Simulation summary

## MgScSi2Te6 (R3)
r2SCAN+rVV10 results
average volume per atom: 29.6 Å³ per atom

## HgBeO2 (P1)
r2SCAN+rVV10 results
average volume per atom: 11.7 Å³ per atom

## Ti4Pt2CN2 (P-3m1)
r2SCAN meta-GGA results
average volume per atom: 11.8 Å³ per atom

## double perovskite Sr2CdTeO6
r2SCAN meta-GGA results
average volume per atom: 13.8 Å³ per atom

## SrNd2Os3Si9 (Cm)
r2SCAN meta-GGA results
average volume per atom: 18.1 Å³ per atom

## CsTaWN4 (P-3)
r2SCAN+rVV10 results
average volume per atom: 19.9 Å³ per atom

## Lu27In7ZrN35 (R3)
r2SCAN meta-GGA results
average volume per atom: 13.1 Å³ per atom

## ordered Cs2In1.5Al0.5SiP4 (P222)
r2SCAN+rVV10 results
average volume per atom: 28.8 Å³ per atom

## MgMnGeO4 (Pnma)
r2SCAN+U results
average volume per atom: 11.6 Å³ per atom

## Na2SrIn2O5 (C2/m)
r2SCAN meta-GGA results
average volume per atom: 13.4 Å³ per atom

## RbAsS3 (Immm)
r2SCAN+rVV10 results
average volume per atom: 28.0 Å³ per atom

## AlCrO3 (R3c)
HSE06 hybrid DFT results
average volume per atom: 9.1 Å³ per atom

## FeSiAsP (Pnma)
r2SCAN meta-GGA results
average volume per atom: 14.8 Å³ per atom

## MgNb2O6 (C2/m)
DFT (PBEsol) results
average volume per atom: 12.3 Å³ per atom
experimental value: MgNb2O6 (Pbcn): volume = 11.31 Å³/atom (diffraction)

## Ba4HfO6 (R-3c)
r2SCAN0 results
average volume per atom: 18.1 Å³ per atom

## LiCuSi2B12 (R3m)
r2SCAN meta-GGA results
average volume per atom: 8.8 Å³ per atom

## Mg6VMn3Fe5H30 (P1)
r2SCAN meta-GGA results
average volume per atom: 7.1 Å³ per atom

## V2Ni2Pt (C2/m)
r2SCAN meta-GGA results
average volume per atom: 12.6 Å³ per atom

## Zr4BN2 (Cmcm)
r2SCAN meta-GGA results
average volume per atom: 14.3 Å³ per atom

## LaFe4Co5Si4 (I4/mcm)
r2SCAN meta-GGA results
average volume per atom: 12.6 Å³ per atom

## AcAsS (Pnma)
r2SCAN meta-GGA results
average volume per atom: 26.4 Å³ per atom

## GdHfTaO6 (Pna2_1)
HSE06 hybrid DFT results
average volume per atom: 12.7 Å³ per atom

## Gd5Bi3O12 (Im-3m)
r2SCAN meta-GGA results
average volume per atom: 16.4 Å³ per atom

## Y8Al16PN23 (Pm)
r2SCANh results
average volume per atom: 12.7 Å³ per atom

## Ca16HgSn15O48 (R3)
B3LYP results
average volume per atom: 13.8 Å³ per atom

## Y5Cu4Sb3 (P-3m1)
r2SCAN meta-GGA results
average volume per atom: 24.0 Å³ per atom

## SrYO (C2/m)
r2SCAN+rVV10 results
average volume per atom: 32.4 Å³ per atom

## Ir3O7 (P42/mnm)
r2SCAN meta-GGA results
average volume per atom: 11.0 Å³ per atom

## KLaBe2Si2 (P-3m1)
r2SCAN meta-GGA results
average volume per atom: 22.5 Å³ per atom

## Co2Ge3SbO12 (P2_1)
r2SCAN+U results
average volume per atom: 9.4 Å³ per atom

## Au2In22Ge9S44 (P-1)
r2SCANh results
average volume per atom: 22.8 Å³ per atom

## Ba2Y3Si2O9(BO3) (P2_1/m)
r2SCAN meta-GGA results
average volume per atom: 13.5 Å³ per atom